formula	symmetry	theory	remark	heat of formation [eV atom⁻¹]	observed
PtZnSi	P4/nmm	GGA-PBEsol	-	-0.5	-
In₂Ag₃Au	Pm, no. 6	GGA-PBEsol	-	-0.1	-
Ag2CaCl4	C2/m	GGA-PBEsol	-	-1.3	-
Fe₃Ru₃TiHf₂Ge₃	Imm2, no. 44	optB86b-vdW	doubtful: it includes the strain energy of another functional's geometry	-0.5	-
ReInAl2	I4/mmm	HSE	-	0.1	-
Sn₂Ta	I4/mcm, no. 140	r²SCAN	-	0.0	-
BaZrSb2O8	P-3m1	SevenNet-0 (machine-learned potential)	-	-2.1	-
ordered TaW₀.₅Mo₀.₅As₂	Amm2, no. 38	r²SCAN	-	-0.4	-
Ga₂CuCo	I4̄m2, no. 119	RPA@r²SCAN	-	-0.1	-
In₂MgO₄	Cmcm, no. 63	LDA	doubtful: it includes the strain energy of another functional's geometry	-2.0	-
MgGa2Ge	P4/mmm	GGA-PBEsol	-	-0.1	-
Ti2N	P-3m1	r²SCAN	doubtful	-1.4	Ti2N (P42/mnm): formation enthalpy = -397.4 kJ/mol (handbook value quoted as experimental)
Zn₃BeMg₂Te₆	P3m1, no. 156	r²SCAN	-	-0.7	-
PtNbTa₃	Cm, no. 8	PET-OMat-S (machine-learned potential)	-	-0.3	-
1T-GeTe₂	-	r²SCAN+rVV10	-	0.1	-
Cd5S2SeTe2	R3m	PET-OMat-S (machine-learned potential)	-	-0.5	-
Co₄MnGd	F4̄3m, no. 216	GGA-PBEsol	not the ground state	0.0	-
Zr3PtAl3Ge2	P-62m	AM05	-	-0.8	-
CdMgSe2	Pmc21	HSE	-	-1.1	-
MgGeZn₂S₄	Pmm2, no. 25	GGA-PBEsol	-	-0.7	-
Rb₂Te₅	C2/m, no. 12	LDA	-	-0.5	-
CdTa₃	Cmmm, no. 65	PET-OMAD-S (machine-learned potential)	-	0.1	-
In₂Se₅	I4/m, no. 87	RPA@r²SCAN	-	-0.4	-
FeBi2	I4/mcm	HSE	doubtful	0.2	-
ordered Zr₂BTe₀.₅Se₀.₅	P6̄m2, no. 187	HSE	-	-1.1	-
ordered Ca₂MgSb₁.₅As₀.₅	Cm, no. 8	PET-MAD-S 1.6 (machine-learned potential)	-	-1.1	-
Ga₂CuLiSeS₃	P1, no. 1	rMS-RPBEl	doubtful: it includes the strain energy of another functional's geometry	-0.7	-
ZnPb₃STe₃	R3m, no. 160	r²SCAN	-	-0.4	-
AgCaAs	F4̄3m, no. 216	PET-OMAD-S (machine-learned potential)	-	-0.6	-
La3Si2N3O4	I-4m2	GGA-PBEsol	-	-2.3	-
BaO	P6₃/mmc, no. 194	GGA-PBEsol	-	-2.6	BaO (Fm-3m): formation enthalpy = -554 kJ/mol (298 K)
WTaTi₂N₂	P4mm, no. 99	LDA	-	-0.8	-